DFT results

We ran r²SCAN on AuTa4 (Fmmm, orthorhombic) (biaxially strained by +1.6% in the (001) plane, cell otherwise fixed) and found that its density of electronic states g(E) within roughly 0.2 eV on either side of the Fermi level is 0.907 states/eV per atom, its strain energy Es is 11.56 meV per atom and its direction-averaged in-plane stress σip (positive for tension) is 6.446 GPa.
We ran GGA-PBEsol on Be2Cd3S5 (Imm2, orthorhombic) (using the Cd3Be2Se5 cell parameters) and found that its VRH shear modulus G is 25.81 GPa, its modulus of elasticity (Hill average) is 62.43 GPa, its Poisson's ratio from the Hill-averaged bulk and shear moduli is 0.209, its polycrystalline longitudinal sound velocity is 4.350 km/s and its polycrystalline transverse sound velocity is 2.637 km/s.
We ran HSE06 on AlAsGaN (Pmm2, orthorhombic) and found that its computed bandgap energy is 0.0 eV.
We ran MACE-MPA-0 (machine-learned potential) on ordered MgGeSb1.5P0.5 (C2, monoclinic) and found that its bulk modulus is 45 GPa.
We ran PET-MAD-S 1.6 (machine-learned potential) on Mo2VSi2 (P4/mbm) (-1.2% biaxial strain in the (001) plane) and found that its strain energy Es is 4.095 meV per atom and its direction-averaged in-plane stress σip (positive for tension) is -4.073 GPa.
We ran r²SCAN on WC2 (R-3m) and found that its Debye temperature derived from elastic moduli is 509.1 K.
When Be2BO3H (R-3c) (+3% biaxial strain in the (0001) plane) is calculated with HSE06, the computed bandgap energy is 7.5 eV.
We ran mBEEF on copper(I) telluride (Cmcm, orthorhombic) and found that its density of electronic states g(E) within roughly 0.2 eV on either side of the Fermi level is 0.409 states/eV per atom.
When B4CoNi7 (Cmm2, orthorhombic) is calculated with PET-OMat-S (machine-learned potential), the lowest q = 0 optical phonon frequency ν_opt (minus sign if imaginary) is 115.6 1/cm.
When a sheet of WMoS3Se (+2% uniaxial strain in its plane, at right angles to a shortest lattice vector, other dimensions held) is calculated with GGA-PBEsol (remark: doubtful), the electron affinity (EA) is 4.3 eV.
We ran MS0 on Co2Ga3 (P-3m1, trigonal) ([0001] axis strained by +2%, remaining dimensions unchanged) and found that its density of electronic states g(E) within roughly 0.2 eV on either side of the Fermi level is 0.835 states/eV per atom.
We ran PET-MAD-S 1.6 (machine-learned potential) on BaHfSe3 (Amm2, orthorhombic) (remark: doubtful: the cell is unstable against strain in DFT) and found that its bulk modulus is 65 GPa.
When Hg2Te7Zn5 (I-4m2, tetragonal) is calculated with HSE12s+SOC, the electron effective mass is 0.09 m_e.
When ordered CdMnSe0.5Te1.5 (P3m1, trigonal) is calculated with GGA-PBEsol, the net spin moment is 1.2 Bohr magnetons per atom.
We ran GGA-PBEsol on InPd2Pt6 (Imm2, orthorhombic) (biaxial ε∥ = +2.25%, (100) plane) and found that its density of electronic states g(E) within roughly 0.2 eV on either side of the Fermi level is 1.013 states/eV per atom, its strain energy Es is 8.573 meV per atom and its direction-averaged in-plane stress σip (positive for tension) is 3.726 GPa.
When Ru (Fm-3m) (-0.5% biaxial strain in the (111) plane) is calculated with LDA, the computed bandgap energy is 0.0 eV. In experiments on unstrained Ru (P63/mmc), the band gap is 0 eV (a metal, no gap).
We ran SevenNet-0 (machine-learned potential) on ErF8Li2Yb (I-4, tetragonal) and found that its mean atomic volume is 12 Å³/atom.
When Hf2InTi2 (Pmmm, orthorhombic) (biaxial ε∥ = -2%, (001) plane) is calculated with r²SCAN, the density of electronic states g(E) within roughly 0.2 eV on either side of the Fermi level is 1.179 states/eV per atom and the direction-averaged in-plane stress σip (positive for tension) is -3.310 GPa.
We ran LDA on C8H6F3NO (P-1, triclinic) and found that its computed smallest direct gap is 3.469 eV.
When SrSbAsO6 (P312) (+4.5% shear strain between [1-100] and [0001]) is calculated with HSE06+BSE, the EB of the lowest-lying direct exciton is 0.767 eV, the optical reflectance for 589 nm light is 10.32 % and the RI at 589 nm is 1.946.
We ran GGA-PBEsol on FrHgLiS2 (I-4m2, tetragonal) and found that its polycrystalline transverse sound velocity is 1.621 km/s and its Debye temperature derived from elastic moduli is 182.2 K.
We ran rMS-RPBEl on Ba4AsS3 (Pm-3m) and found that its density of electronic states g(E) within roughly 0.2 eV on either side of the Fermi level is 0.545 states/eV per atom.
We ran MS0 on NbSSe (P-3m1, trigonal) (P-3m1 configuration, 38% heteroatomic pairs) and found that its density of electronic states g(E) within roughly 0.4 eV on either side of the Fermi level is 0.524 states/eV per atom.
We ran PBEsol+SOC on AsCrS4 (C2/m, monoclinic) (input structure: variant 1 in space group C2/m) and found that its highest spin magnetic moment among all atomic sites is 2.766 μB and its maximum on-site orbital magnetic moment (absolute value) is 0.021 μB.
We ran PBEsol+SOC on Br6Rb2U (Fm-3m, cubic) (biaxial ε∥ = +1.5%, (001) plane) and found that its net spin moment is 0.2 Bohr magnetons per atom.
We ran evGW0@r²SCAN on C20H10N2 (P-1, triclinic) and found that its computed smallest direct gap is 2.619 eV.
We ran r²SCAN-L on TaMoRuIr5 (Pmm2) (remark: doubtful: it includes the strain energy of another functional's geometry) and found that its E_form is -0.4 eV per atom.
When CGaZr3 (Cmcm, orthorhombic) is calculated with r²SCAN, the mean atomic volume is 18 Å³/atom.
When AuCuPd2Sn4 (P-3m1, trigonal) (using the Co2AuCuSn4 cell parameters) is calculated with r²SCAN, the density of electronic states g(E) within roughly 0.2 eV on either side of the Fermi level is 0.317 states/eV per atom.
We ran rSCAN on Br6KV (F-43m, cubic) and found that its E_form is -1.2 eV per atom.
We ran HSE06 on Co4Ga (I4/m) (-3.6% biaxial strain in the (001) plane, other dimensions held) and found that its density of electronic states g(E) within roughly 0.2 eV on either side of the Fermi level is 0.269 states/eV per atom, its DOS spin polarization near EF is -19.97 % and its highest spin magnetic moment among all atomic sites is 1.731 μB.
When Hf2Ti2BiSb (I4mm) is calculated with PET-MAD-S 1.6 (machine-learned potential), the E_form is -0.4 eV per atom.